BLYP gives TaIrCu4 in F-43m a calculated electronic band gap of 0.00 eV. BEEF-vdW gives AlLi2Ca3 in P4/mmm a calculated electronic band gap of 0.00 eV. B3LYP predicts that ZnAlAsSe in R3m (-0.5% biaxial strain in the (0001) plane) has a calculated electronic band gap of 2.81 eV. LDA gives PtSnS4 in P-3m1 (+4.5% axial strain in the [1-100] direction) a calculated electronic band gap of 0.31 eV. HISS gives AuNiO2 in R-3m (remark: doubtful: the cell isn't fully relaxed) a calculated electronic band gap of 0.00 eV. r2SCAN gives Ga3InPSb3 in P3m1 (-3% axial strain in the [1-100] direction) a calculated electronic band gap of 0.00 eV. rev-vdW-DF2 gives GaCuNiLa in R3m (-1.5% axial strain in the [1-100] direction) a calculated electronic band gap of 0.00 eV. HSE12s+SOC gives VTiGe in P4/nmm a calculated electronic band gap of 0.00 eV. MVS predicts that NiMgP in I4/mmm has a calculated electronic band gap of 0.00 eV. rSCAN gives AgLiS in F-43m (at the lattice parameters of LiAgSe) a calculated electronic band gap of 0.79 eV. HSE06 predicts that PbMgGeO4 in Pmc21 (remark: doubtful) has a calculated electronic band gap of 0.57 eV. PBEsol gives Pb3SnC2Ge2 in Pmm2 a calculated electronic band gap of 0.00 eV. PBEsol predicts that MnBa2TeO6 in Fm-3m ((001) biaxial strain, ε = -1.5%) (remark: not the ground state) has a calculated electronic band gap of 0.00 eV. r2SCAN+SOC predicts that AlPb2Ir3 in P4/mmm has a calculated electronic band gap of 0.00 eV. TASK gives Ga4P2AsSb in P3m1 a calculated electronic band gap of 0.24 eV. HSE06 gives OsSr2O6 in P-3 a calculated electronic band gap of 2.01 eV. HSE06 gives TaSr2RbO5 in Immm (at the lattice parameters of RbBa2TaO5) a calculated electronic band gap of 4.68 eV. GW (G₀W₀@r2SCAN) gives MgSr5SeS5 in Cm a calculated electronic band gap of 4.14 eV. HSE06 gives InRu2Y3 in P4/mmm a calculated electronic band gap of 0.00 eV. PBE0 predicts that KZn2BO3Cl2 in R32 (+1.5% biaxial strain in the (0001) plane, other dimensions held) has a calculated electronic band gap of 6.26 eV. As measured, unstrained KZn2BO3Cl2 (R32) has an optical gap of 6.42 eV (UV absorption edge). LDA predicts that Al5Ru3 in I4mm has a calculated electronic band gap of 0.00 eV. HSE06 predicts that Sc2CuO in R3m ((0001) biaxial strain, ε = -3%) has a calculated electronic band gap of 0.00 eV. PBEsol predicts that MgPb6Se7 in I4/mmm (at the lattice parameters of Pb6CdSe7) has a calculated electronic band gap of 0.42 eV. sX-LDA predicts that GaAuZr in P63mc has a calculated electronic band gap of 0.00 eV.